Computed values

compound	symmetry	case	functional	cell volume per atom [Å³ per atom]	observed
TaTi3Zn2Si2	C2/m, no. 12	-	PET-MAD-S 1.6 (machine-learned potential)	14.9	-
ordered AlSe0.5S0.5	P-6m2, no. 187	-	PET-OMAD-S+D3(BJ) (machine-learned potential)	21.9	-
ordered Sn0.4Ge0.2Si0.4	R3m, no. 160	-2% equibiaxial strain in (0001)	GGA-PBEsol	25.3	-
B6AlSb7	Cm, no. 8	-1.2% strain applied along the [100] axis	PET-OMAD-S+D3(BJ) (machine-learned potential)	18.5	-
HfZr2SiO8	Cmm2, no. 35	-	PBE+U	11.7	-
Sc2GaN3	P-3m1, no. 164	-1.2% equibiaxial strain in (0001)	LAK	10.8	-
SnPtS2Se2	Pm, no. 6	under 4 GPa	DFT-LDA	19.1	-
coloradoite (HgTe)	-	-	Stillinger-Weber (force field)	33.7	volume 33.85 Å³/atom (diffraction)
Na2Zn2O3	P43212	+2% biaxial strain in the (100) plane	GGA-PBEsol	13.0	unstrained Na2Zn2O3 (P21/c): volume 12.91 Å³/atom (diffraction)
Cr2Al5Sn	C2/m, no. 12	-	GGA-PBE	15.7	-
NiFe	P4mm, no. 99	relaxed from Cmm2	GGA-PBE	11.4	NiFe (P4/mmm): volume 11.49 Å³/atom (diffraction)
Zn3HgSeSTe2	P3m1, no. 156	-	GGA-PBEsol	25.8	-